First-principles data

PBEsol+DMFT at 600 K, paramagnetic run on cubic rubidium manganese trichloride finished: DMFT long-time local moment along one axis in the paramagnetic state, maximum over sites = 4.9 μ_B, DMFT band gap in the paramagnetic phase = 4.2 eV
DFT-r2SCAN run on NaLiO in P4/nmm finished: high-frequency dielectric constant ε_∞ (r2SCAN) = 2.73
r2SCAN+rVV10 run on monoclinic CdGaAlTe4 in #7 finished: average volume per atom = 32.1 Å³/atom
DFT-r2SCAN run on trigonal CrB3P5 in #156 finished: theoretical bandgap = 0.58 eV
r2SCAN+rVV10 run on monoclinic CsCd2Se3 in #5 (remark: the crystal is unstable) finished: energy released on O2 uptake = 3.40 eV per molecule
DFT-HSE06 run on monoclinic Ba2LaBiO6 in #12 finished: theoretical minimum direct energy gap = 3.76 eV [observed: band gap = 1.6 eV (optical absorption)]
vdW-DF-cx run on Mg2TeBr2 in R-3m finished: theoretical E_g (freestanding monolayer) = 1.62 eV
DFT-r2SCAN run on monoclinic KPdRuF7 in #15 finished: theoretical minimum direct energy gap = 0.81 eV